DFT results

We ran RPBE on Na$_2$O (Fm$\bar{3}$m, #225) and found that its computed E$_g$^dir is 1.83 eV. When CeN (Fm-3m) is calculated with BEEF-vdW, with its ensemble's spread, the ΔH$_f$ is -1.44 eV/atom. In experiments on CeN (Fm-3m), the formation enthalpy is -78.2 kcal/mol (298 K). When fluorite UO$_2$ is calculated with PBE+D3, the G (polycrystalline average) is 91.6 GPa, the polycrystalline Young's modulus E is 240 GPa, the isotropic Poisson ratio ν is 0.308, the elastic stiffness coefficient c$_{11}$ is 382 GPa, the elastic stiffness coefficient c$_{12}$ is 121 GPa and the elastic stiffness coefficient c$_{13}$ is 121 GPa. When UO2 (Fm-3m) is measured, the shear modulus is 87 GPa (cubic, polycrystal, 293 K), the Young's modulus is 192.9 GPa (ceramic, 298 K, density 10.37 g/cm3), the Poisson's ratio is 0.321 (fluorite, ceramic, 300 K, corrected to full density, sound speeds), the C11 is 396 GPa (cubic, single crystal, 298 K) and the C12 is 121 GPa (fluorite, single crystal). When AgCl<sub>6</sub>Cs<sub>2</sub>In double perovskite (Fm-3m) is calculated with rVV10, the cell volume per atom is 29.3 Å³ per atom. Measurements on it find a volume of 28.68 Å³/atom (213 K, diffraction). We ran LDA on FeO (Fm$\bar{3}$m, #225) and found that its unit-cell edge length a is 2.740 Å and its lattice constant c is 8.127 Å. Experiment gives it a = 4.332 Å (rock-salt, cubic, 300 K, stoichiometric FeO). We ran LAK on FeSi-type OsSi (P213) and found that its unit-cell edge length a is 4.777 Å. Experiment gives it a = 4.729 Å (cubic FeSi type, 300 K). When CaZn$_2$N$_2$ (P$\bar{3}$m1, #164) is calculated with r2SCAN, the ΔH$_f$ is -0.55 eV/atom. When PbTaSe$_2$ (P$\bar{6}$m2, #187) is calculated with r2SCAN, the longitudinal sound velocity is 3.26 km s⁻¹. We ran AM05 on orthorhombic GdFeO3 (remark: in its own antiferromagnetic order) and found that its net magnetization is 0.00 Bohr magnetons per atom. Experimentally, it has a saturation moment per atom of 0.0098 μB (orthoferrite, in a saturating field, weak ferromagnetic moment of canted antiferromagnet). We ran vdW-DF-cx on Cu (Fm-3m) and found that its longitudinal sound velocity is 5.06 km s⁻¹, its transverse acoustic velocity is 2.49 km s⁻¹ and its characteristic Debye temperature Θ is 362 K. In the lab, Cu (Fm-3m) shows a longitudinal speed of sound of 4.76 km/s (293 K, ultrasonic), a transverse speed of sound of 2.3 km/s (rolled) and a Debye temperature of 342 K (value at absolute zero). When BaY2ZnO5 (Pnma) is calculated with PBE+D3 (remark: of the electrons alone, at long wavelengths), the refr. index is 2.13 and the optical anisotropy Δn is 0.0249. We ran HSEsol on KEuGeS4 (P21) (remark: without LO-TO splitting) and found that its highest optical phonon frequency at Γ is 430 1/cm. When Be$_3$Mn$_4$Si$_3$O$_{12}$S (P$\bar{4}$3n, #218) is calculated with vdW-DF2, the cell volume per atom is 12.9 Å³ per atom. Experiment gives it a volume of 12.14 Å³/atom (diffraction). When brunogeierite (Fe$_2$GeO$_4$) is calculated with RPBE, the unit-cell edge length a is 8.538 Å. Experimentally, it has a = 8.411 Å (spinel). We ran rVV10 on SnGeS$_3$ (P2$_1$/c, #14) and found that its ΔH$_f$ is -0.43 eV/atom. When wurtzite ZnO (P6$_3$mc, #186) is calculated with revTPSS, the ΔH$_f$ is -1.35 eV/atom. Experimentally, it has a formation enthalpy of -348.28 kJ/mol (zincite, 298 K). We ran HSE06+D3 on wolframite-type MgWO4 (P2/c) and found that its ΔH$_f$ is -2.46 eV/atom. Experiment gives it a formation enthalpy of -1518 kJ/mol. We ran PET-OMATPES (a learned potential that was trained on r²SCAN), at its own relaxed structure and not DFT's on La$_5$Si$_3$ (I4/mcm, #140) and found that its ΔH$_f$ is -0.68 eV/atom. We ran AM05 on KGaSnSe4 (I222) and found that its cell volume per atom is 32.8 Å³ per atom. We ran BEEF-vdW on EuCdGeS$_4$ (Ama2, #40) and found that its spin moment per Eu atom is 6.86 μ_B. We ran HSE06 on Na5Al3F14 (P4/mnc) and found that its computed bandgap energy is 9.00 eV. We ran rVV10 on KFeO$_2$ (Pbca, #61) and found that its cell volume per atom is 15.5 Å³ per atom. In experiments on it, the volume is 15.55 Å³/atom (diffraction). We ran r²SCAN+D4 on HoPt$_3$ (Pm$\bar{3}$m, #221) and found that its cell volume per atom is 16.8 Å³ per atom. When it is measured, the volume is 16.71 Å³/atom (diffraction). We ran B3LYP on YbB$_6$ (Pm$\bar{3}$m, #221) and found that its computed bandgap energy is 0.42 eV. In the lab, it shows a band gap of 0.32 eV (cubic hexaboride (CsCl-type arrangement), single crystal, 30 K, ARPES with K-dosing and non-parabolic dispersion fits). We ran B3LYP on K$_2$S (Fm$\bar{3}$m, #225) and found that its ΔH$_f$ is -1.29 eV/atom. Measurements on it find a formation enthalpy of -91 kcal/mol (298 K). We ran r²SCAN-L on α-Ta$_2$C (P$\bar{3}$m1, #164) and found that its unit-cell edge length a is 3.118 Å and its lattice constant c is 4.955 Å. When it is measured, a = 3.103, c = 4.938 Å (experimental value quoted from Bowman). We ran r²SCAN+D4 on RbFeMo$_2$O$_8$ (P$\bar{3}$m1, #164) and found that its ΔH$_f$ is -2.09 eV/atom. We ran LAK on scheelite-type BaMoO4 (I41/a) and found that its ΔH$_f$ is -2.85 eV/atom. As measured, BaMoO4 (I41/a) has a formation enthalpy of -370 kcal/mol, or -2.67 eV/atom (298 K). We ran vdW-DF-cx on Zr$_2$Ag (I4/mmm, #139) and found that its unit-cell edge length a is 3.218 Å and its lattice constant c is 11.964 Å. In experiments on Zr2Ag (I4/mmm), a = 3.253 Å (C11b). When B2 GdRh is calculated with vdW-DF3-opt2, the net magnetization is 3.50 Bohr magnetons per atom. When GdRh (phase not stated) is measured, the saturation moment per atom is 3.3 μB (4.2 K). We ran r²SCANh on tetragonal CsAuCl$_3$ perovskite (I4/mmm, #139) and found that its cell volume per atom is 30.8 Å³ per atom. Measurements on it find a volume of 30.49 Å³/atom (diffraction). When Na2Ti3O7 (P21/m) is calculated with r2SCAN, the cell volume per atom is 12.0 Å³ per atom. In the lab, it shows a volume of 12.16 Å³/atom (diffraction).